DFT results

* BNT [P4mm, #99]: r2SCAN+D3(BJ)-ATM wavenumber of the lowest-lying optical phonon at the Brillouin zone centre (negative if imaginary) 81.38 cm-1, direction-averaged optical dielectric constant 5.085, static refractive index n(0) averaged over directions 2.255, ne − no -0.072; vs measured: NaBiTi2O6 (alloy, R3c): refractive index = 2.321 (film, transmission fringes)
* magnesium mercury oxide (Mg₂HgO₃) [P6̄m2, #187]: PBEsol wavenumber of the lowest-lying optical phonon at the Brillouin zone centre (negative if imaginary) -171.3 cm-1
* rhombohedral lanthanum gallium oxide [R3̄c, #167], uniaxial strain ε = -1% along [0001]: PBEsol wavenumber of the lowest-lying optical phonon at the Brillouin zone centre (negative if imaginary) 39.36 cm-1
* intermetallic V₃Pb [Cmcm, #63]: SevenNet-0 (machine-learned potential) (remark: doubtful) wavenumber of the lowest-lying optical phonon at the Brillouin zone centre (negative if imaginary) 46.73 cm-1
* InGaBAs₃ [Imm2, #44]: r2SCAN wavenumber of the lowest-lying optical phonon at the Brillouin zone centre (negative if imaginary) 57.31 cm-1, average κL at 300 K 15.77 W m-1 K-1, average κL at 300 K (isotopically pure) 15.93 W m-1 K-1
* CaZnSi₂N₄ [I4̄, #82]: PET-OMAD-S+D3(BJ) (machine-learned potential) wavenumber of the lowest-lying optical phonon at the Brillouin zone centre (negative if imaginary) 171.3 cm-1, average κL at 300 K 11.52 W m-1 K-1, in-plane (⊥ c) lattice thermal conductivity at 300 K 12.57 W m-1 K-1, κph ∥ c at 300 K 9.409 W m-1 K-1, average κL at 300 K (isotopically pure) 11.74 W m-1 K-1
* GaSbNP [P3m1, #156]: LDA wavenumber of the lowest-lying optical phonon at the Brillouin zone centre (negative if imaginary) 34.61 cm-1
* PtTe2 [P-3m1]: r2SCAN+D3(BJ) wavenumber of the lowest-lying optical phonon at the Brillouin zone centre (negative if imaginary) 108.3 cm-1